Simulation summary

BaSn2 (P63/mmc) by DFT-PBEsol -> resistivity ρ at 300 K 71.6 micro-ohm cm
c-BP by DFT (LDA) -> volume 11.3 Å³/atom [observed: volume = 11.77 Å³/atom (diffraction)]